{"formula": "SnGe2O6", "sg": "C222, No. 21", "case": "on the lattice of TiGe2O6", "xc": "PBE", "calculated VBM–CBM gap [eV]": 2.77}
{"formula": "PdCuAuSn", "sg": "Pmm2", "xc": "r2SCAN+rVV10", "calculated VBM–CBM gap [eV]": 0.00}
{"formula": "RbLuAsI", "sg": "R3m", "case": "at 4 GPa", "xc": "r2SCAN", "calculated VBM–CBM gap [eV]": 2.16}
{"formula": "MgPbC2N4", "sg": "C2/m, No. 12", "xc": "HSE06@PBE", "calculated VBM–CBM gap [eV]": 1.60}
{"formula": "In2GaAlO6", "sg": "P-6m2, No. 187", "xc": "PBEsol", "calculated VBM–CBM gap [eV]": 1.53}
{"formula": "ZnSe", "sg": "P6222", "xc": "GW (G₀W₀@PBE)", "calculated VBM–CBM gap [eV]": 1.59, "measured": "ZnSe (cubic, F-43m): band gap 2.67 eV (300 K)"}
{"formula": "CdSnSi2O7", "sg": "C2, No. 5", "case": "+1.5% biaxial strain in the (001) plane, other dimensions held", "xc": "PBE0@PBE", "calculated VBM–CBM gap [eV]": 4.81}
{"formula": "MnPS3", "case": "nanosheet", "xc": "PBE", "remark": "not the ground state", "calculated VBM–CBM gap [eV]": 0.41}
{"formula": "Ga2AlAs2Sb", "sg": "Cm, No. 8", "xc": "PBE+D3", "calculated VBM–CBM gap [eV]": 0.39}
{"formula": "Ti2Pb3C3Sn2", "sg": "R3m", "xc": "LDA", "calculated VBM–CBM gap [eV]": 0.00}
{"formula": "In2AlAs2Sb", "sg": "Imm2, No. 44", "case": "+2.4% uniaxial strain along [001], other dimensions held", "xc": "r2SCAN", "calculated VBM–CBM gap [eV]": 0.22}
{"formula": "RbBe2BO3F2", "sg": "R32, No. 155", "case": "-1.2% biaxial strain in the (0001) plane", "xc": "PBEsol", "calculated VBM–CBM gap [eV]": 6.01, "measured": "unstrained RbBe2BO3F2 (R32): optical gap 8.18 eV (UV absorption edge)"}
{"formula": "cubic CsPbCl3", "xc": "HSE06", "calculated VBM–CBM gap [eV]": 2.77}
{"formula": "WV2ReS8", "sg": "P-6m2", "xc": "PBE+D3(BJ)", "calculated VBM–CBM gap [eV]": 0.00}
{"formula": "LaAlTa2S8", "sg": "Cm", "case": "-1% biaxial strain in the (001) plane", "xc": "HSE06@PBE", "calculated VBM–CBM gap [eV]": 1.85}
{"formula": "Bi4Se3Te3", "case": "nanosheet", "xc": "HSE06", "calculated VBM–CBM gap [eV]": 1.31}
{"formula": "Ga2O3", "sg": "P3121, No. 152", "xc": "PBEsol", "calculated VBM–CBM gap [eV]": 1.68, "measured": "Ga2O3 (β, C2/m): band gap 4.8 eV (298 K)"}
{"formula": "ScInAlN3", "sg": "Cm, No. 8", "case": "Cm order with 29% unlike pairs", "xc": "HSEsol", "calculated VBM–CBM gap [eV]": 2.83}
{"formula": "MoSO6", "sg": "Pmn21", "case": "at 1.5 GPa", "xc": "HSE06", "remark": "doubtful: the gap is so narrow that the bands may be crossed or inverted", "calculated VBM–CBM gap [eV]": 0.11}
{"formula": "GeSi3O8", "sg": "C2", "xc": "GW (G₀W₀@PBE)", "calculated VBM–CBM gap [eV]": 8.08}
{"formula": "NbPt2S2Te4", "sg": "P3m1, No. 156", "case": "+2% biaxial strain in the (0001) plane, other dimensions held", "xc": "PBEsol", "calculated VBM–CBM gap [eV]": 0.00}
{"formula": "Ta2O5", "sg": "Pmmn, No. 59", "xc": "HSE06", "calculated VBM–CBM gap [eV]": 3.76, "measured": "Ta2O5 (phase not stated): band gap 4.0 eV (approximate)"}
{"formula": "WTiO4", "sg": "Cmmm, No. 65", "case": "+1.2% shear strain between [100] and [001]", "xc": "PBE", "calculated VBM–CBM gap [eV]": 0.00}
{"formula": "Rb3NaLi4S4", "sg": "P-43m, No. 215", "xc": "LDA", "calculated VBM–CBM gap [eV]": 2.30}